First-principles data

r2SCAN predicts that Rb$_2$Ba$_2$Ca$_3$H$_{12}$(10$\bar{1}$7) (R$\bar{3}$) (remark: perhaps lowered by a distortion) has a surface formation energy of 0.44 J m⁻².

r2SCAN predicts that Cu3HfO4 (C2/m) has an incompressibility of 92 GPa.

r2SCAN gives NiPt$_6$Al (P4/mmm) a formation energy of -0.40 eV/atom.

r2SCAN predicts that Na$_2$AuAs (Cmcm) has a shear modulus G of 18 GPa and a tensile modulus of 45 GPa.

r2SCAN gives Mg9Ni7Sn8 (F-43m) a formation energy of -0.20 eV/atom.

r2SCAN gives Rb$_4$Sc$_{14}$Se$_{14}$S$_7$ (C2/m) a shear modulus G of 26 GPa and a tensile modulus of 64 GPa.

r2SCAN gives the (110) surface of Cs3Ge13Si4 (Fd-3m) a surface formation energy of 0.41 J m⁻².

Experimentally, Gd3AuO6 (P-1) has a volume of 14.15 Å³/atom (diffraction). r2SCAN predicts that Gd$_3$AuO$_6$ (P$\bar{1}$) has a mean atomic volume of 14.1 Å³/atom.

In experiments on GaN (hexagonal, P63mc), the shear modulus is 121 GPa (Voigt average of measured single-crystal stiffnesses) and the Young's modulus is 305 GPa (Voigt average of measured single-crystal stiffnesses). r2SCAN gives 4H-GaN (P63mc) a shear modulus G of 114 GPa and a tensile modulus of 286 GPa.

HSE06 gives SrBe2N2 (I4/mcm) a calculated E$_g$ of 3.07 eV.

HSE06 gives Na$_{13}$Ta$_3$W$_2$Se$_{20}$ (Cc) a calculated E$_g$ of 1.78 eV.

r2SCAN predicts that HoCoSn(101) (Pnma) has an E$_{vac}$ − E$_F$ of 3.44 eV.

HSE06 predicts that orthorhombic LuAlO$_3$ has a calculated smallest direct gap of 7.76 eV and a calculated E$_g$^SOC of 7.72 eV.

r2SCAN predicts that the (111) surface of Zn2Pt3O8 (P4332) (remark: may be polar) has a surface formation energy of 0.95 J m⁻².

r2SCAN+rVV10 predicts that SrY2Te4 (R-3m) has a shear modulus G of 16 GPa and a tensile modulus of 40 GPa.

r2SCAN+U+rVV10 predicts that CaNiO$_3$ (R$\bar{3}$) has a net magnetic moment μ of 0.00 μB/atom.